D022 NbAl3 (space group I4/mmm), +2.25% shear strain between [100] and [001] | HSE | theoretical band gap 0.00 eV [measured: unstrained NbAl3 (phase not stated): band gap = 0 eV (metallic, no gap)]
Bi₄Sb₃Se (space group Pm), at the lattice parameters of Bi₄As₃Se | HSE | theoretical band gap 0.00 eV
TaCu6Al5 (space group Cmmm), +2.4% biaxial strain in the (001) plane, other dimensions held | HSE | theoretical band gap 0.00 eV
TiTaCu₅Pt (space group Pmm2) | HISS | theoretical band gap 0.00 eV
La10Ag8ZnCu (space group I4/mmm) | HISS | theoretical band gap 0.00 eV
Fe2PdAl2B2 (space group Cmmm), -2.4% biaxial strain in the (001) plane, other dimensions held | HISS | theoretical band gap 0.00 eV
HgCoC₄N₄Se₄ (space group I4̄), (001) biaxial strain, ε_∥ = +1.6%, ε_⊥ = 0 | HISS (remark: doubtful: the k-points may have missed a band edge, or a crossing of bands) | theoretical band gap 3.76 eV
tetragonal BaWO₄, under uniaxial strain of -2.4% in the [001] direction | HSE | theoretical band gap 6.32 eV
NaZrPO5 (space group C2/c) | BLYP | theoretical band gap 4.11 eV
SrCuSeF (space group P4/nmm) | LC-ωPBE | theoretical band gap 7.43 eV [measured: SrCuSeF (P4/nmm): optical gap = 2.8 eV (at an unstated temperature, by optical transmission, on a film)]
Al₂Si₄Se₁₁ (space group P1̄) | HSE06+D3 | theoretical band gap 2.53 eV
Al3Ga3P2As4 (space group P3m1) | TPSSh | theoretical band gap 1.68 eV